* Nb2As3P (Cm), (010) surface, 5.0 Å film: r2SCAN electron work function 4.38 eV
* (100)-oriented tetragonal ScCu3 surface (I4/mmm, no. 139), 3.9 Å slab: PBE DOS near EF (about ±0.2 eV) 0.773 states/eV per atom
* (001)-oriented α-cristobalite silica surface (P41212, no. 92), 5.3 Å slab: HSE06@PBE E_vac − E_VBM 9.34 eV [observed: SiO2 (amorphous): ionisation energy 9.4 eV]
* monoclinic Sb2Te3 (antimony telluride) (C2/m, no. 12): PET-OMat-S+D3(BJ) (machine-learned potential) (remark: doubtful) atomic volume 32.0 Å³/atom [observed: Sb2Te3 (R-3m): volume 31.24 Å³/atom (diffraction)]
* tetragonal Fe3Co2Ni (P4/mmm, no. 123), neutral point defect V_Ni, 24-atom supercell, elemental reference states: r2SCAN (remark: doubtful: it includes the strain energy of another functional's geometry) E_form 1.04 eV
* (100)-oriented rutile rhodium dioxide surface, 4.5 Å slab: LDA calculated electronic band gap 0.00 eV
* WC-type NbN (P-6m2), (11-20) surface, 8.9 Å film: PBEsol DOS near EF (about ±0.2 eV) 0.558 states/eV per atom
* (001)-oriented body-centered cubic tantalum surface, 13.3 Å slab: PBE DOS near EF (about ±0.2 eV) 0.985 states/eV per atom
* rhombohedral TiNbRu4Al2 (R-3m, no. 166), neutral point defect Nb_Ti, 32-atom supercell, elemental reference states: PBEsol E_form 0.37 eV
* SnPtS4 (P2/m), sheet, 1 layer: PET-OMAD-S+D3(BJ) (machine-learned potential) ΔEf -0.43 eV per atom
* InNbSi2 (R3m), (11-20) surface, 3.4 Å film: PBEsol surface energy 1.06 J/m^2
* layered LiTiO2 (R-3m), (11-20) surface, 4.3 Å film: LDA electron work function 3.06 eV
* (11-20)-oriented hexagonal CoNi surface (P-6m2, no. 187), 7.3 Å slab: PBEsol magnetic moment 1.24 μB/atom
* tetragonal Pb3SnTeS3 (P4/mmm, no. 123): MACE-MPA-0 (machine-learned potential) maximum zone-centre phonon frequency ω_max of the modelled cell 208.2 1/cm
* (11-20)-oriented wurtzite indium antimonide surface, 11.4 Å slab: LDA E_vac − E_VBM 4.88 eV [observed: InSb (F-43m): ionisation energy 4.77 eV (photothreshold)]
* (11-20)-oriented trigonal NiZnInBi surface (P3m1, no. 156), 6.4 Å slab: PBEsol calculated electronic band gap 0.00 eV
* (010)-oriented orthorhombic magnesium silicon nitride surface, 16.2 Å slab: PBE+D3(BJ) (remark: doubtful: it includes the strain energy of another functional's geometry) surface energy 2.43 J/m^2
* rhombohedral ordered LaAl0.5Ga0.5O3 (R-3, no. 148): PBE0 (remark: doubtful: it includes the strain energy of another functional's geometry) alloy formation enthalpy from the R-3c parent compounds LaGaO3 and LaAlO3 3.568 meV/atom
* tetragonal MgPbF4 (P4/mmm, no. 123): PBEsol me* 0.91 m_0
* NbW2MoS8 (P-6m2), neutral S vacancy (site 2 of 4), 36-atom cell: LDA DOS near EF (about ±0.4 eV) 0.213 states/eV per atom
* (110)-oriented chalcopyrite cadmium silicon arsenide surface, 4.2 Å slab: LDA E_vac − E_VBM 5.48 eV
* Pt3Au (Pm-3m), (111) surface, 6.9 Å film: PBEsol electron work function 5.96 eV
* monoclinic InGa4AlN6 (Cm, no. 8): PBE0@PBE calculated electronic band gap 3.56 eV
* tetragonal MgSnS2 (P4/mmm, no. 123): PBE ΔEf -0.80 eV per atom
* (001)-oriented orthorhombic WMo2Si6 surface (Immm, no. 71), 19.2 Å slab: MACE-MPA-0 (machine-learned potential) surface energy 2.64 J/m^2
* tetragonal Co2B (dicobalt boride) (I4/mcm, no. 140), (101) face, 6.5 Å slab: LDA magnetic moment 0.67 μB/atom
* cuprostibite (dicopper antimonide), point defect Ag_Cu (12-fold site), -1.5% (001) epitaxial strain, dopant fraction 1/16: r2SCAN+rVV10 DOS near EF (about ±0.4 eV) 0.289 states/eV per atom
* tetragonal Li2ZnOSe (P4/mmm, no. 123), neutral point defect V_O, 40-atom supercell, elemental reference states: SevenNet-0 (machine-learned potential) E_form 4.30 eV
* tetragonal Cu2GeSe4 (I-42m, no. 121): PBEsol DOS near EF (about ±0.2 eV) 0.731 states/eV per atom
* (100)-oriented orthorhombic ordered FeSe0.5Te0.5 surface (Pmmn, no. 59), 3.9 Å slab: MACE-MPA-0 (machine-learned potential) surface energy 0.09 J/m^2
* monoclinic ordered MoS1.5Se0.5 (Cm, no. 8), 2D sheet, 2-layer: LDA (remark: doubtful) E_vac − E_VBM 5.89 eV
* Janus PtSSe (P3m1), sheet, 3 layers: optB88-vdW (remark: doubtful) E_vac − E_VBM 5.76 eV